With DFT-r2SCAN, we obtain for tetragonal Ca5Si2IF in I4/mcm a formation energy of -1.31 eV per atom.

Calculations on BaLa2Ga2Si3 in R-3m with r²SCAN+rVV10 yield a formation energy of -0.69 eV per atom.

Calculations on trigonal Hg5Hf6C5 in P-3m1 with DFT-r2SCAN yield a density of 12.90 g/cm³, an energy above competing phases of 14 meV/atom, a cohesive energy of 5.63 eV/atom and a states at Fermi level of 0.23 per eV per atom.

With DFT-PBEsol, we obtain for tetragonal TiZrSi in I4/mmm a shear modulus of 70 GPa and a Young's modulus of 180 GPa.

With a hybrid's calculation of manganese's light (HSE06 ΔSCF on r²SCAN+U's structure, scaled to measurement), we obtain for tetragonal ZnInPO8S in I-4m2 an energy of Mn²⁺'s emission of 2.59 eV.

Calculations on trigonal Ta3HfGe2C3 in P3m1 with a learned potential, on slabs that it relaxed and DFT didn't yield a mean surface energy of the equilibrium shape, from slabs that a learned potential relaxed and DFT didn't of 1.66 J/m², a share of the equilibrium shape on its main form of face, from slabs that a learned potential relaxed and DFT didn't of 40 %, a flatness of the equilibrium shape, from slabs that a learned potential relaxed and DFT didn't of 1.82, an elongation of the equilibrium shape, from slabs that a learned potential relaxed and DFT didn't of 1 and a sphericity of the equilibrium shape, from slabs that a learned potential relaxed and DFT didn't of 0.81.

Calculations on orthorhombic GaCl2F in Immm with r²SCAN+rVV10 yield a hole self-trapping energy of 0.92 eV, a depth of the self-trapped hole's level of 2.37 eV and a hole hopping barrier of 0.06 eV.

Calculations on orthorhombic GaCoB in Cmmm with DFT-r2SCAN yield a density of 7.19 g/cm³, a cohesive energy of 4.71 eV/atom and a states at Fermi level of 0.349 per eV per atom.